formula & symmetry & case & method & mean atomic volume [Å³ per atom] & experiment \\
\hline
orthorhombic CsLuTi2O6 & Amm2 & at 1.5 GPa & r2SCAN & 12.5 & - \\
cubic MgO & Fm-3m & - & r2SCAN & 9.3 & volume = 9.34 Å³/atom (300 K, diffraction) \\